* t-selenium, shear strain of +1.5% between the [0001] and [1-100] directions: rev-vdW-DF2 (remark: doubtful: it relaxed to a cell whose proportions differ from the given one's by over 8%) E_strained − E_unstrained 0.608 meV/atom, shear stress τ 0.524 GPa
* AsAuF6 (Fm-3m): SevenNet-l3i5 (machine-learned potential) C11 22.65 GPa, C12 32.78 GPa, C44 1.24 GPa
* Li2CdSiTe4 (I-42m), -0.75% uniaxial strain along [001]: HSE volume per atom 30.4 A^3/atom
* AuVF6 (R-3): TM ΔHf -2.12 eV/atom
* Sc5Cu4Al (P4/mmm), +4.5% uniaxial strain along [100]: LDA electronic density of states near the Fermi level (within about 0.2 eV) 0.745 states/eV per atom
* Fe4Si3Ge3 (C222), uniaxially strained by -1.5% along [001]: r²SCAN length of lattice vector a 7.629 Å, b 7.669 Å, lattice parameter c 8.504 Å, ρ_calc 7.016 g/cm3, mean nearest-neighbour distance 2.249 Å, minimum first-shell distance around Fe 2.225 Å
* ZrTiTa2N4 (Pmm2): LDA electronic density of states near the Fermi level (within about 0.2 eV) 0.362 states/eV per atom
* MnCo2Pt9 (P4/mmm): r²SCAN volume per atom 14.6 A^3/atom
* Hg4S3Se (P-4m2): N12 minimum optical phonon frequency ω_min at the Γ point (imaginary modes negative) 24.66 cm^-1
* Cu2CdSnTe4 (I-42m), -1.2% (110) biaxial strain: r²SCAN length of lattice vector a 6.248 Å, lattice parameter c 12.23 Å, ρ_calc 6.045 g/cm3, mean nearest-neighbour distance 2.630 Å, minimum first-shell distance around Te 2.568 Å, longest Te–X distance (X = first-shell neighbor) 2.832 Å; vs expt.: unstrained Cu2CdSnTe4 (stannite, I-42m): a = 6.198, c = 12.256 Å (300 K), density = 6.127 g/cm³ (300 K, X-ray)
* Sr4Ga6O12S (I-43m): r²SCAN electron band mass 0.41 m_0
* Ge2Te (Cmcm): r2SCAN+rVV10 volume per atom 27.8 A^3/atom
* LuAgO2 (P63/mmc): GGA-PBEsol VRH shear modulus G 32.46 GPa, VRH-averaged elastic modulus E 89.50 GPa, C11 184.0 GPa, C12 62.55 GPa, C13 88.44 GPa
* Ru2Co3Ga (Cmmm), with the lattice vectors of Fe2Co3Ga: PBEsol+DMFT largest screened d-shell local moment in the paramagnetic phase 0.495 μ_B, maximum equal-time d-shell moment 1.556 μ_B, quasiparticle mass renormalization 1.721
* Mn2SnPb3 (Fmm2), -1.2% (001) biaxial strain: GGA-PBEsol volume per atom 21.2 A^3/atom
* Ni8CuRhAl10 (I4/mmm): PBEsol+DMFT largest screened d-shell local moment in the paramagnetic phase 0.051 μ_B, maximum equal-time d-shell moment 1.076 μ_B, quasiparticle mass renormalization 1.136
* HfPtS3Te (P3m1): HSE theoretical lowest direct band-gap energy E_dir 1.607 eV
* Ca2YTe3 (P-3m1): HSE volume per atom 30.9 A^3/atom
* fluorite-type silica (Fm-3m): SCAN theoretical lowest direct band-gap energy E_dir 2.599 eV; vs expt.: SiO2 (P42/mnm): optical gap = 8.75 eV (single crystal, 290 K, optical absorption threshold)
* Ir8Ni (I4/mmm): SevenNet-l3i5 (machine-learned potential) C44 156.0 GPa, Voigt-Reuss-Hill Poisson ratio ν_VRH 0.343, polycrystalline longitudinal sound velocity 4.831 km/s, aggregate shear-wave velocity VS 2.360 km/s, Debye temperature from elastic constants 325.5 K
* Sc2RuAu (Fm-3m): TASK electronic density of states near the Fermi level (within about 0.4 eV) 0.483 states/eV per atom
* TiVO4 (I41md), -1% uniaxial strain along [100]: GGA-PBEsol volume per atom 10.0 A^3/atom
* PdHg2Zn2 (R-3m): PET-OMat-S (machine-learned potential) ΔHf -0.03 eV/atom
* BaCaMnO4 (I4mm), ε = +1.5% along [001], all other strain components zero: HSE largest on-site spin moment 2.709 μ_B
* Ba3Al2In4 (C2/m): AM05 electronic density of states near the Fermi level (within about 0.2 eV) 0.497 states/eV per atom
* Nb2MoSe4Te2 (P3m1), uniaxially strained by -1% along [1-100]: rev-vdW-DF2 volume per atom 23.7 A^3/atom
* SrAuIn3 (I4mm): TM theoretical E_gap 0.00 eV
* Y3AlO6 (Cmc21), under an applied pressure of 9 GPa: PET-MAD-S 1.6 (machine-learned potential) volume per atom 12.4 A^3/atom
* La2WO6 (Pmn21), -1.5% (001) biaxial strain: r²SCAN electron band mass 1.49 m_0
* Hg5ZnSe5Te (P3), +2% (0001) biaxial strain: PET-MAD-S 1.6 (machine-learned potential) volume per atom 30.1 A^3/atom
* CdZnSeTe (R3m), with the lattice vectors of MgZnSeTe: GGA-PBEsol mean nearest-neighbour distance 2.564 Å, average nearest-neighbor distance at the 4-coordinate Cd site 2.694 Å
* Co2Ni3Cu2Al7 (Amm2), -3% biaxial strain in the (010) plane: GGA-PBEsol volume per atom 11.4 A^3/atom